{"compound": "Ba4PtZn3", "space_group": "Pmm2, No. 25", "method": "r2SCAN", "average Bader volume of Ba [Å³]": 34.0, "average Bader volume of Pt [Å³]": 37.7, "average Bader volume of Zn [Å³]": 32.8}
{"compound": "CsCuPSe3", "space_group": "P21/c, No. 14", "method": "r²SCAN+rVV10", "nearest-neighbour P–Se distance [Å]": 2.19, "nearest-neighbour Cu–Se distance [Å]": 2.36, "nearest-neighbour Cs–Cu distance [Å]": 3.54}
{"compound": "La6AsSe3S2", "space_group": "C2/m", "method": "r²SCAN+rVV10", "computed bandgap [eV]": 0.00}
{"compound": "TiPd6Tl", "space_group": "P4/mmm, No. 123", "method": "r2SCAN", "cell volume per atom [Å³/atom]": 15.7}
{"compound": "La2Ir5Ga2", "space_group": "R-3m", "method": "r2SCAN", "volume-specific absorption cross-section σ_abs/V of a small sphere in H₂O (400–700 nm) [μm²/μm³]": 15, "volume-specific absorption cross-section σ_abs/V of a small sphere in H₂O (700–1350 nm) [μm²/μm³]": 3.5}
{"compound": "C5H5CuN4", "space_group": "Pca21", "method": "r²SCAN+rVV10", "effective hole mass along the crystallographic c axis [m_e]": 3.1, "a-axis hole mass m_h,a [m_e]": 5.3, "m*_h,b [m_e]": 5.4}
{"compound": "BaMgMnTe3", "space_group": "Cmcm, No. 63", "method": "r²SCAN+rVV10", "cell volume per atom [Å³/atom]": 30.9}
{"compound": "BaHf(PO4)2", "space_group": "P-3, No. 147", "method": "r2SCAN", "nearest-neighbour P–O distance [Å]": 1.51, "nearest-neighbour Hf–O distance [Å]": 2.06, "nearest-neighbour Ba–O distance [Å]": 3.00}
{"compound": "KN5", "space_group": "Pnma", "method": "r2SCAN", "number of 3p electrons per potassium atom in filled states": 6.0, "DOS-weighted average of E − E_VBM over occupied K 3p states [eV]": -10.42, "number of 2p electrons per nitrogen atom in filled states": 3.3, "DOS-weighted average of E − E_VBM over occupied N 2p states [eV]": -2.79}
{"compound": "ScGaSi", "space_group": "C2/m, No. 12", "method": "r2SCAN", "enthalpy of formation [eV per atom]": -0.57}
{"compound": "bromide of Millon's base (Hg2NBr)", "method": "r²SCAN+rVV10 shifted to the HSE06 gap", "static refractive index n(0)": 2.16, "ion-clamped dielectric constant": 4.65, "optical constant n at 589 nm": 2.26, "Δn (long-wavelength limit)": 0.012, "birefringence at 589 nm": 0.017, "energy at which direct absorption first reaches 1 per micrometre [eV]": 3.16}
{"compound": "Mn2N", "space_group": "P42/mnm, No. 136", "method": "r2SCAN", "Bader partial charge averaged over Mn sites [e]": 0.84, "Bader partial charge averaged over N sites [e]": -1.68}
{"compound": "K2EuTa5O15", "space_group": "Pbam, No. 55", "method": "r2SCAN", "VBM offset between the two spin channels [eV]": 0.10, "E_CBM(opposite spin) − E_CBM [eV]": 2.58}
{"compound": "GeO2", "space_group": "P6322", "experimental value": "GeO2 (amorphous): optical gap 5.63 eV", "method": "HSE06", "computed bandgap [eV]": 5.36}
{"compound": "Sc4Rh2PdAu", "space_group": "R-3m, No. 166", "method": "r2SCAN", "Bader partial charge averaged over Sc sites [e]": 1.60, "Bader partial charge averaged over Rh sites [e]": -1.64, "Bader partial charge averaged over Pd sites [e]": -1.47, "Bader partial charge averaged over Au sites [e]": -1.65}
{"compound": "CoNb2O6", "space_group": "P42/mnm, No. 136", "experimental value": "CoNb2O6 (Pbcn): Néel temperature 2.95 K (into an incommensurate spin-density wave)", "method": "r²SCAN+U", "Neel temperature [K]": 0.89, "MFA critical temperature T_c [K]": 13, "paramagnetic Curie temperature θ_p [K]": -9.3}
{"compound": "La4GeSe2S", "space_group": "Imma, No. 74", "method": "r²SCAN+rVV10", "DOS at the Fermi level [per eV per atom]": 0.41}
{"compound": "Y3HfRh4", "space_group": "P4/mmm, No. 123", "method": "r2SCAN", "Y-4d N(E_F) per eV per Y atom": 0.32, "Hf-5d N(E_F) per eV per Hf atom": 0.52, "Rh-4d N(E_F) per eV per Rh atom": 0.44}
{"compound": "Na2MnTiF8", "space_group": "Cmmm, No. 65", "method": "r²SCAN+U", "Bader partial charge averaged over Na sites [e]": 0.91, "Bader partial charge averaged over Mn sites [e]": 1.65, "Bader partial charge averaged over Ti sites [e]": 2.59, "Bader partial charge averaged over F sites [e]": -0.76}
{"compound": "CsK2HgCl5", "space_group": "Immm, No. 71", "method": "r²SCAN+rVV10", "E above hull [meV/atom]": 26, "cohesive energy [eV per atom]": 2.93, "D_calc [g/cm^3]": 3.46, "formation energy per atom including spin-orbit coupling [eV per atom]": -1.822}
{"compound": "Ca2Ir3Si5", "space_group": "C2/c, No. 15", "method": "r2SCAN", "second-order elastic constant C11 [GPa]": 283, "second-order elastic constant C12 [GPa]": 107, "second-order elastic constant C13 [GPa]": 95.2, "second-order elastic constant C22 [GPa]": 257, "second-order elastic constant C23 [GPa]": 110, "second-order elastic constant C33 [GPa]": 219}
{"compound": "La2Rh9B6", "space_group": "P6/mmm, No. 191", "method": "r2SCAN", "L* value": 73, "redness (a*)": 1, "colour coordinate b*": 7, "metric chroma C*_ab": 7}
{"compound": "GaH2P3O10·2H2O", "space_group": "P2/c, No. 13", "method": "r²SCAN with spin–orbit coupling", "VB spin splitting [meV]": 0.00, "k-linear spin-splitting coefficient of the valence band [eV Å]": 0.00, "conduction-band spin splitting Δ_c [meV]": 0.00, "spin-splitting coefficient α_CB [eV Å]": 0.00}
{"compound": "NaAgUSe3", "space_group": "Cmcm, No. 63", "method": "r²SCAN+rVV10", "nearest-neighbour Ag–Se distance [Å]": 2.57, "nearest-neighbour U–Se distance [Å]": 2.86, "nearest-neighbour Na–Se distance [Å]": 3.05}
{"compound": "La2Cu4Ga3Si", "space_group": "P-4m2, No. 115", "method": "r2SCAN", "La-5d N(E_F) per eV per La atom": 0.88, "La-4f N(E_F) per eV per La atom": 0.082, "Cu-3d N(E_F) per eV per Cu atom": 0.13, "Ga-4s N(E_F) per eV per Ga atom": 0.042, "Ga-4p N(E_F) per eV per Ga atom": 0.52, "Si-3p N(E_F) per eV per Si atom": 0.26}
{"compound": "Tl2AgAlCl6", "space_group": "P-3m1, No. 164", "method": "r²SCAN+rVV10", "average electron effective mass [m_e]": 0.71}
{"compound": "Sr4ZnGa3", "space_group": "Pmm2", "method": "r2SCAN", "rigidity modulus [GPa]": 15.6, "modulus of elasticity [GPa]": 40.0, "lateral contraction ratio ν": 0.28, "D_calc [g/cm^3]": 4.16, "bulk modulus B [GPa]": 29.2, "elastic anisotropy index Aᵁ": 1.4}
{"compound": "PbTiTeO6", "space_group": "P-31c, No. 163", "method": "r2SCAN", "average Bader volume of Pb [Å³]": 22.1, "average Bader volume of Ti [Å³]": 6.9, "average Bader volume of Te [Å³]": 8.6, "average Bader volume of O [Å³]": 14.9}
{"compound": "Hf4BCS2", "space_group": "P2/m, No. 10", "method": "r2SCAN", "L* value": 64, "redness (a*)": 4, "colour coordinate b*": -4, "metric chroma C*_ab": 6}
{"compound": "CaBiO3", "space_group": "R3, No. 146", "method": "GW (G₀W₀@r²SCAN)", "computed bandgap [eV]": 3.52}
{"compound": "Sr3CaMn2Ti2O12", "space_group": "Cmm2, No. 35", "method": "r²SCAN+U", "enthalpy of formation [eV per atom]": -2.98}
{"compound": "TiCuSi", "space_group": "Pnma, No. 62", "method": "r2SCAN", "L* value": 75, "redness (a*)": 0.00, "colour coordinate b*": 4, "metric chroma C*_ab": 4}